Zr4AgAu3Zn8 (space group Imm2) was studied in r2SCAN+rVV10+SOC (remark: doubtful: it includes the strain energy of another functional's geometry), where its mixing energy relative to ZrAuZn2 and ZrAgZn2 in the Cmcm structure equals 1.535 meV per atom. A (001) slab of Hf6Fe5Co (space group No. 71) (d_slab = 13.2 Å) was studied in r²SCAN (remark: doubtful), where its work function Φ equals 4.51 eV. Within r²SCAN, TiAuIn (space group No. 63) (remark: doubtful: the average over energy may be far from the value at the Fermi level itself, and can even change the other way) is found to have an average DOS within approximately ±0.4 eV of the Fermi level of 0.834 states/eV per atom. ScAgAs2 (space group No. 129) was studied in PBEsol, where its bulk modulus B equals 99 GPa. Within PBEsol, a (100) slab of CaMgPt2Al (space group No. 119) (d_slab = 8.2 Å) (remark: doubtful) is found to have an average DOS within approximately ±0.2 eV of the Fermi level of 0.358 states/eV per atom. Within rMS-RPBEl, a neutral Se-site vacancy (next to 2 Hf and 1 Zr) in HfZrSe3Te (space group No. 12) (simulation box of 36 atoms) (remark: doubtful: the moment doesn't fit the electron count, so bands are partly filled on this k-mesh) is found to have a total magnetic moment per cell of 0.536 μ_B and a maximum site-projected spin moment of 0.047 μ_B. Pu4SeS3 (space group No. 221) was studied in PBEsol, where its average DOS within approximately ±0.4 eV of the Fermi level equals 2.850 states/eV per atom, its electron spin polarization in an energy window around E_F equals 89.05 % and its maximum site-projected spin moment equals 4.900 μ_B. Within HSE06, monoclinic HfO2 (space group No. 14) is found to have a theoretical widest DOS gap near the Fermi level E_F of 5.620 eV and a theoretical energy gap between occupied and unoccupied states of 5.620 eV. As measured, it has a band gap of 5.7 eV (monoclinic). Within N12, MgHgTe2 (space group No. 122) is found to have an enthalpy of formation of -0.39 eV atom⁻¹. Within HSE06, Hf incorporated on the Ta sublattice (site 2 of 2) in Ta4TiC5 (space group No. 166) (substitution level 1/16) is found to have an average DOS within approximately ±0.4 eV of the Fermi level of 0.252 states/eV per atom. WTi2Al3 (space group No. 38) was studied in PBEsol, where its average DOS within approximately ±0.4 eV of the Fermi level equals 0.736 states/eV per atom. A (101) slab of Ag2HgI4 (space group No. 121) (d_slab = 22.6 Å) was studied in r2SCAN+SOC (remark: doubtful: it includes the strain energy of another functional's geometry), where its surface energy σ equals 0.10 J m-2. Co incorporated on the Li sublattice (site 2 of 5) in Li4WO5 (space group No. 2) (substitution level 1/16) was studied in HSEsol (remark: doubtful), where its theoretical widest DOS gap near the Fermi level E_F equals 1.695 eV. In the lab, undoped Li4WO5 (P-1) shows a band gap of 4.12 eV (powder, UV-Vis diffuse reflectance). As incorporated on the Ge sublattice in Mg3PtGa3Ge2 (space group No. 189) (doped with 8.33% arsenic) was studied in GAM (remark: doubtful), where its average DOS within approximately ±0.4 eV of the Fermi level equals 0.313 states/eV per atom. Within PBEsol, Co incorporated on the Ti sublattice in a sheet of TiZrTaSe6 (substitution level 1/4) is found to have a work function Φ of 5.09 eV. Within LDA, P incorporated on the Se sublattice (site 2 of 2) in Nb2MoSe2Te4 (space group No. 156) (doped with 25% phosphorus) is found to have an average DOS within approximately ±0.4 eV of the Fermi level of 0.617 states/eV per atom. Within PET-MAD-S 1.6 (machine-learned potential), YAgSi (space group No. 62) is found to have a softest optical mode frequency at q = 0 (negative if unstable) of 74.12 cm⁻¹. Within LDA, Cu substituting for Ni in B20 NiSi (space group P213) (1 in 16) (remark: doubtful: it includes the strain energy of another functional's geometry) is found to have a substitutional energy of 1.63 eV. Within PBEsol, MnGa (space group No. 166) is found to have an a-axis length of 12.32 Å and a cell parameter along the c axis of 7.624 Å. In the lab, it shows a = 12.605, c = 8.042 Å (single crystal, single-crystal X-ray diffraction). Ta3VCu2 (space group No. 38) was studied in PET-OMAD-S (machine-learned potential), where its bulk modulus B equals 176 GPa. Within PBEsol, Rb incorporated on the Sr sublattice (site 2 of 2) in Sr3Ti2RuO9 (space group No. 164) (substitution level 1/6) is found to have a substitutional energy of 3.70 eV. Within LDA+U, CsRb2CrF6 (space group Fm-3m) (remark: doubtful: it includes the strain energy of another functional's geometry) is found to have a mixing energy relative to Rb3CrF6 and Cs3CrF6 in the Fm-3m structure of 51.70 meV per atom. HfSn2S3Se3 (space group No. 146) was studied in r2SCAN+D3(BJ), where its enthalpy of formation equals -0.86 eV atom⁻¹. The (11-20) surface of Zr2Mo2C3 (space group R3m) (7.9 Å film) was studied in r2SCAN+SOC, where its average DOS within approximately ±0.2 eV of the Fermi level equals 0.599 states/eV per atom. A film, in (0001) orientation, of Pt3Au2 (thickness ≈ 12 Å, indexed as {111} in the underlying cubic cell, Pd substituted for the outermost Pt) was studied in PBEsol (remark: doubtful), where its work function Φ equals 5.43 eV. Pb substituting for In in SrNi4In2 (space group I4/mcm) (1 in 8) was studied in HSEsol, where its average DOS within approximately ±0.4 eV of the Fermi level equals 0.547 states/eV per atom. Hf2Zr3TiN6 (space group No. 12) was studied in SOGGA, where its average DOS within approximately ±0.4 eV of the Fermi level equals 0.369 states/eV per atom. Within r²SCAN, H incorporated on the O sublattice in Ba3SiO (space group No. 74) (substitution level 1/6) is found to have a theoretical widest DOS gap near the Fermi level E_F of 0.285 eV and a theoretical energy gap between occupied and unoccupied states of 0.000 eV. Experiment gives undoped Ba3SiO (orthorhombic inverse perovskite, Pnma) a band gap of 0.62 eV (ceramic, 300 K, diffuse reflectance). Within MACE-MPA-0 (machine-learned potential), Cs2KCr3Te6 (space group C2/m) is found to have a G_Hill of 20.07 GPa, a VRH Young's modulus of 50.16 GPa, an ω_max(Γ) of the simulation cell of 214.8 cm⁻¹, a mixing energy relative to CsCrTe2 and KCrTe2 in the R-3m structure of 7.441 meV per atom, a ν_VRH of 0.250 and a longitudinal wave velocity of the polycrystalline aggregate of 3.399 km s⁻¹. HfZr7N8 (space group No. 187) was studied in PBEsol, where its elastic stiffness coefficient c33 equals 551.6 GPa, its elastic stiffness coefficient c44 equals 127.2 GPa and its ν_VRH equals 0.249. Within PET-OMAD-S (machine-learned potential), Ti2MoAu (space group No. 225) is found to have a G_Hill of 59.50 GPa, a VRH Young's modulus of 160.2 GPa, an elastic stiffness coefficient c11 of 233.8 GPa, an elastic stiffness coefficient c12 of 143.5 GPa, an elastic stiffness coefficient c44 of 71.60 GPa and a ν_VRH of 0.346. Within r²SCAN, Y3ScTe8 (space group No. 5) is found to have an enthalpy of formation of -1.32 eV atom⁻¹.